Simulation summary

[r²SCAN0] HfSc2BaO6 in P4/mmm, on the lattice of BaAl2HfO6: calculated direct band gap = 3.861 eV
[PET-OMAD-S+D3(BJ) (machine-learned potential)] AsNS2Cl6 in Immm: volume per atom = 22.1 Å³/atom
[HSE06+D3(BJ)] CH6F6N3As in R-3m, at 4.5 GPa: lowest optical phonon frequency at Γ (imaginary shown as negative) = 80.01 1/cm
[LDA (VWN)] CdI2-type tin(IV) selenide: calculated energy gap = 0.58 eV; vs experiment: optical gap 1.21 eV (300 K, piezoreflectance)
[HISS] Co2W in C2/m, at 6 GPa: density of electronic states g(E) within roughly 0.2 eV on either side of the Fermi level = 0.513 states/eV per atom
[DFT (PBEsol)] GaScYLaC in Pmmm, +1.6% biaxial strain in the (001) plane, other dimensions held: density of electronic states g(E) within roughly 0.4 eV on either side of the Fermi level = 0.581 states/eV per atom, E(ε) − E(0) = 5.589 meV atom⁻¹, average in-plane stress (tensile positive) = 2.733 GPa
[r²SCAN+D3(BJ)] TiSn4S8Se2 in C2/m: direction-averaged hole mass mh (harmonic mean) = 0.443 mₑ
[r²SCAN+rVV10] Cu3AgCo2 in P4/mmm, on the lattice of Pt2AgCu3: density of electronic states g(E) within roughly 0.2 eV on either side of the Fermi level = 0.468 states/eV per atom, DOS spin polarization near EF = -37.02 %, highest spin moment of any atom = 1.928 μ_B
[PET-OMat-S (machine-learned potential)] PdPt2LaCa2Ge3 in Amm2: lowest optical phonon frequency at Γ (imaginary shown as negative) = 56.09 1/cm
[WC] AgHF2 in P63/mmc, +0.8% biaxial strain in the (0001) plane (remark: doubtful): direction-averaged hole mass mh (harmonic mean) = 5.005 mₑ
[r2SCAN meta-GGA] AgInSe2 in R-3m: unit-cell parameter a = 3.965 Å, c-axis lattice parameter = 19.89 Å, ρ_calc = 7.003 g/cm³, nearest-neighbor distance averaged over all atoms = 2.806 Å, d_min(In–first shell) = 2.786 Å, longest center-to-vertex distance in the In coordination polyhedron = 2.786 Å; vs experiment: a = 3.947, c = 19.884 Å (α-NaFeO2 type, 300 K, high-pressure phase, metastable at 1 bar); AgInSe2 (chalcopyrite, I-42d): density 5.81 g/cm³ (X-ray)
[PET-OMat-S (machine-learned potential)] SnCd3Se4 in P2/c: E_form = -0.47 eV/atom
[r2SCAN meta-GGA] magnesium dichloride, two-dimensional (2D) nanosheet, +0.5% biaxial strain in its plane: calculated direct band gap = 7.029 eV
[r2SCAN meta-GGA] ZrHf5Sc2N8 in I4/mmm, at 6 GPa: volume per atom = 11.3 Å³/atom
[DFT (PBEsol)] RhLiCs2F6 in P-3m1, +1% uniaxial strain along [11-20]: unit-cell parameter a = 6.167 Å, c-axis lattice parameter = 5.137 Å, ρ_calc = 4.773 g/cm³, nearest-neighbor distance averaged over all atoms = 2.208 Å, d_min(Rh–first shell) = 1.981 Å, longest center-to-vertex distance in the Rh coordination polyhedron = 1.981 Å
[MN15-L] InAu2Sb in P4/mmm, +1% uniaxial strain along [100]: density of electronic states g(E) within roughly 0.2 eV on either side of the Fermi level = 0.410 states/eV per atom, ⟨vF⟩ = 10.45 10⁵ m/s
[r2SCAN meta-GGA] TiCo4Ge3 in I4/mmm: volume per atom = 12.2 Å³/atom
[DFT (PBEsol)] Cu3AgPb2Te6 in P1, +3% uniaxial strain along [001]: volume per atom = 30.2 Å³/atom
[MS1] rocksalt indium(III) arsenide: calculated energy gap = 0.00 eV; vs experiment: InAs (cubic, F-43m): band gap 0.35 eV (293 K)
[OFR2] CrCo4Ga3 in P4/mmm: density of electronic states g(E) within roughly 0.2 eV on either side of the Fermi level = 0.540 states/eV per atom, DOS spin polarization near EF = 56.08 %, highest spin moment of any atom = 1.639 μ_B
[r2SCAN meta-GGA] rhombohedral perovskite CuLaO3, -3% uniaxial strain along [0001]: unit-cell parameter a = 5.549 Å, c-axis lattice parameter = 12.78 Å, ρ_calc = 7.325 g/cm³, nearest-neighbor distance averaged over all atoms = 2.052 Å, d_min(La–first shell) = 2.471 Å, longest center-to-vertex distance in the La coordination polyhedron = 2.682 Å; vs experiment: unstrained CuLaO3 (trigonal, R-3c): a = 5.499, c = 13.217 Å
[HSE06 hybrid DFT] strontium copper tungstate in C2/m: highest spin moment of any atom = 0.773 μ_B; vs experiment: Sr2CuWO6 (I4/m): ordered moment 0.57 μB (for Cu, at 3 K, by neutron diffraction, on a powder)
[HSE06+D3(BJ)] h-ditungsten trinitride, at 4.5 GPa: density of electronic states g(E) within roughly 0.2 eV on either side of the Fermi level = 0.267 states/eV per atom
[DFT (PBEsol)] Zn4BeTe5 in I-4: lowest optical phonon frequency at Γ (imaginary shown as negative) = 64.58 1/cm, ⟨ε∞⟩ = 8.698, zero-frequency electronic refractive index (directional average) = 2.949
[DFT (PBEsol)] BaSiO3 in P212121, +2.4% biaxial strain in the (001) plane: median energy of optical transitions = 10.58 eV, average in-plane stress (tensile positive) = 2.898 GPa
[HSE06 hybrid DFT] PdCoCaGe2 in I-4m2: E_form = -0.62 eV/atom
[r2SCAN meta-GGA] TaAuCl6 in R-3: E_form = -1.15 eV/atom
[DFT (PBEsol)] Tl6Co5Mn in Cmmm: ρ_calc = 13.45 g/cm³, nearest-neighbor distance averaged over all atoms = 2.713 Å, unit-cell parameter a = 4.454 Å, lattice parameter b = 13.63 Å, c-axis lattice parameter = 6.407 Å, average Tl-site bond length (8 nearest neighbors) = 2.764 Å
[r²SCAN+SOC] Pd6AuCu2Sn3 in Pmmm, -1.5% biaxial strain in the (010) plane: density of electronic states g(E) within roughly 0.4 eV on either side of the Fermi level = 0.435 states/eV per atom
[r²SCAN+D3(BJ)] Mo2W2S5Te3 in P3m1: volume per atom = 20.4 Å³/atom
[r²SCAN+rVV10] SnWSe4 in Cm: density of electronic states g(E) within roughly 0.2 eV on either side of the Fermi level = 0.355 states/eV per atom
[HSE06 hybrid DFT] VTlF6 in R-3, on the lattice of TlCrF6 (remark: doubtful): calculated energy gap = 3.04 eV